First-principles data

Crystal  Space group  System  Method  Remark  Result  lab value
Mg2Ni3B  R-3m  -  PBEsol  -  (ρλ)_ab 20.08 10⁻¹⁶ Ω m²; ρλ along the c-axis 7.413 10⁻¹⁶ Ω m²; ν (Hill average) 0.269; polycrystalline longitudinal elastic wave velocity v<sub>l</sub> 6.802 km/s; S-wave velocity of the polycrystalline material 3.824 km/s; Debye characteristic temperature from elastic data 562.4 K  -
B<sub>3</sub>N<sub>2</sub>As  I-4m2  -0.8% biaxial strain in the (001) plane  PBEsol  -  Hill-averaged shear modulus G<sub>H</sub> 228.1 GPa; Young's modulus (Voigt–Reuss–Hill average) 532.8 GPa; stiffness matrix element C11 595.2 GPa; stiffness matrix element C12 60.81 GPa; stiffness matrix element C13 138.2 GPa  -
epsilon-HfH2  I4/mmm  -  PBEsol  -  Debye characteristic temperature from elastic data 283.7 K  -
LaAg  R-3m  -  PBE  -  theoretical band-gap energy 0.00 eV  LaAg (Pm-3m): band gap = 0 eV (a metal, no gap)
MoAu<sub>3</sub>  Fm-3m  -  PBEsol  not the ground state; doubtful  atomic volume 16.6 Å³ per atom  -
zinc-blende indium antimonide  -  -  PBE  -  Hill-averaged shear modulus G<sub>H</sub> 19.48 GPa; Young's modulus (Voigt–Reuss–Hill average) 49.79 GPa; stiffness matrix element C11 55.00 GPa; stiffness matrix element C12 28.56 GPa; stiffness matrix element C44 25.27 GPa; ν (Hill average) 0.278  shear modulus = 23 GPa (isotropic average), Young's modulus = 61.9 GPa (zincblende, isotropic polycrystal average), C11 = 67.2 GPa (ZnS type, single crystal, adiabatic), C12 = 36.7 GPa (zincblende, 298 K), C44 = 30.2 GPa (single crystal, 300 K), Poisson's ratio = 0.298 (isotropic average of measured elastic constants)
Li<sub>2</sub>O (lithium oxide)  Fm-3m  -  PET-OMat-S (machine-learned potential)  without LO-TO splitting  highest optical phonon frequency at Γ 525 cm-1  highest zone-centre phonon = 520 cm⁻¹ (antifluorite, powder, Raman spectroscopy)
Si2GeSn  Fmm2  -1.5% uniaxial strain along [010]  r2SCAN  -  largest Si–ligand distance in the first coordination shell 2.620 angstrom; average lateral strain 0.390 %  -
GaAl2N3  I4/mmm  -  r2SCAN  -  atomic volume 8.6 Å³ per atom  -
Rh<sub>3</sub>Pt  Pm-3m  -  PET-OMAD-S (machine-learned potential)  -  bulk modulus B<sub>0</sub> 299 GPa  -
RbAg<sub>3</sub>Cl<sub>4</sub>  Pm-3m  -  PBE0@PBE  -  theoretical band-gap energy 3.34 eV  -
Ga<sub>2</sub>AlAs<sub>2</sub>Sb  I-4m2  -  r2SCAN  -  cell length a 4.128 angstrom; c 17.43 angstrom; density 4.897 g/cm³; mean nearest-neighbour distance 2.504 angstrom  -